Computed values

Task: estimate the DFT (LDA) result for ordered Ba0.5Sr0.5Cl2 in P4/mmm (+1.6% biaxial strain parallel to (110)).
Answer: hole mass (harmonic mean over directions) 0.940 m_e, energy relative to the unstrained cell 3.596 meV/atom and mean in-plane stress, positive in tension 1.276 GPa

Task: estimate the r2SCAN0 result for AlB5N5P in P-6m2.
Answer: theoretical band gap 1.7 eV

Task: estimate the PET-OMat-S (machine-learned potential) result for HT-PtTiGe in Pnma.
Answer: bulk modulus 168 GPa

Task: estimate the DFT (r2SCAN) result for CuGaSi2O6 in R3 (at 10 GPa).
Answer: volume 9 Å³/atom

Q: What does DFT (r2SCAN) give for Cu2YAs2 in P-3m1?
A: The formation energy is -0.7 eV/atom.

Q: What does HSE06+D3(BJ) give for C4H6N2O4 in P-1 (remark: doubtful)?
A: The hole mass (harmonic mean over directions) is 4.120 m_e.

Task: estimate the SevenNet-l3i5 (machine-learned potential) result for SrPtZn4 in P-6m2.
Answer: elastic constant C44 26.31 GPa, Poisson's ratio (Hill average) 0.372, longitudinal speed of sound in a polycrystal 3.438 km/s, transverse speed of sound in a polycrystal 1.553 km/s and elastic Debye temperature 194.8 K

Task: estimate the DFT (r2SCAN) result for lead scandium tantalum oxide in P4/mmm (remark: doubtful).
Answer: electron effective mass 0.47 m_e

Q: What does ωB97X give for AgCaSb in Pnma (under biaxial strain of +1.5% in the (001) plane, other dimensions fixed)?
A: The theoretical smallest direct gap is 4.761 eV and the median energy of the optical transitions is 7.403 eV.

Task: estimate the r2SCAN+rVV10 result for NiSbSe4 in C2/m (at 0.5 GPa).
Answer: volume 22 Å³/atom

Task: estimate the DFT-PBEsol result for ZnPdY2O6 in R-3.
Answer: elastic constant C33 106.7 GPa, elastic constant C44 33.06 GPa, Poisson's ratio (Hill average) 0.343, longitudinal speed of sound in a polycrystal 5.227 km/s, transverse speed of sound in a polycrystal 2.554 km/s and elastic Debye temperature 377.8 K

Task: estimate the DFT-PBEsol result for Al3S4 in C2/m (remark: without LO-TO splitting).
Answer: highest zone-center phonon 453 cm-1

Q: What does hybrid DFT (HSE06) give for Ti2ZnTe4 in C2/m?
A: The volume is 25 Å³/atom.

Q: What does PET-MAD-S 1.6 (machine-learned potential) give for Cu4CaP2 in Cmmm?
A: The volume is 14 Å³/atom.

Task: estimate the rVV10 result for OsS2Br12 in C2/m (at the lattice parameters of OsSe2Br12).
Answer: largest spin moment on one atom 1.199 μB

Task: estimate the rVV10 result for MnPd in P4/mmm (at 6 GPa) (remark: not the ground state).
Answer: magnetic moment 2.2 μB/atom

Q: What does DFT-PBEsol give for Zr2TiWN4 in C2/m?
A: The formation energy is -1.5 eV/atom.

Task: estimate the r2SCAN+D3(BJ) result for silicon(IV) sulfide in P4_2/nmc.
Answer: bulk modulus 37 GPa

Task: estimate the DFT-PBEsol result for PbSnFe in Ima2 (spins antiparallel between neighbouring (001) planes).
Answer: volume 20 Å³/atom

Task: estimate the PET-OMat-S (machine-learned potential) result for InFe6Si in P-6m2.
Answer: lowest optical phonon at the zone centre (negative if imaginary) 107.9 cm⁻¹

Task: estimate the rVV10 result for C26H12Se8 in P-1 (at the lattice parameters of C26H12S8).
Answer: hole mass (harmonic mean over directions) 0.794 m_e

Task: estimate the DFT-PBEsol result for CuAuK2Se2 in C2/m (-0.75% biaxial strain parallel to (010)).
Answer: electron effective mass 0.32 m_e

Q: What does TM give for GaLuCl6 in C2?
A: The onset of strong absorption (10 per μm) is 4.142 eV, the reflectance at 589 nm is 10.23 %, the refractive index at 589 nm is 1.941, the extinction coefficient at 589 nm is 0.000, the refractive index at 193 nm is 2.462 and the extinction coefficient at 193 nm is 0.772.

Q: What does hybrid DFT (HSE06) give for SnKCsF6 in P312 (at the lattice parameters of CsTlSnF6)?
A: The theoretical smallest direct gap is 7.655 eV.

Task: estimate the PET-OMat-S (machine-learned potential) result for IrCr5 in P4/mmm.
Answer: elastic constant C44 101.9 GPa, Poisson's ratio (Hill average) 0.294, longitudinal speed of sound in a polycrystal 5.815 km/s, transverse speed of sound in a polycrystal 3.143 km/s and elastic Debye temperature 454.7 K

Task: estimate the DFT (r2SCAN) result for In2Hf2C in R-3m (+1.5% biaxial strain parallel to (0001)).
Answer: density of states within about 0.2 eV of the Fermi level 0.328 states/eV per atom, energy relative to the unstrained cell 6.794 meV/atom and mean in-plane stress, positive in tension 3.644 GPa

Task: estimate the hybrid DFT (HSE06) result for InCd2AgSe4 in Cm.
Answer: theoretical band gap 0.8 eV

Q: What does SevenNet-l3i5 (machine-learned potential) give for NiTiGe half-Heusler (+2.4% uniaxial deformation along [111], cell otherwise fixed)?
A: The energy relative to the unstrained cell is 6.083 meV/atom and the uniaxial stress, positive in tension is 5.358 GPa.

Task: estimate the DFT-PBEsol result for Ga7NP6 in I-4m2.
Answer: theoretical smallest direct gap 0.850 eV

In the lab, AsSb (R3m) shows a band gap of 0 eV (metallic, no gap).
Task: estimate the rev-vdW-DF2 result for AsSb in Fm-3m.
Answer: theoretical band gap 0.0 eV

Task: estimate the DFT-PBEsol result for K2CsOCl in P4/mbm.
Answer: lattice constant a 7.116 Å, lattice constant c 5.775 Å, density 2.982 g/cm³ and mean distance to the nearest neighbour 2.826 Å

Q: What does r2SCAN+rVV10 give for Pd8Ge in I4/mmm?
A: The density of states within about 0.2 eV of the Fermi level is 1.061 states/eV per atom.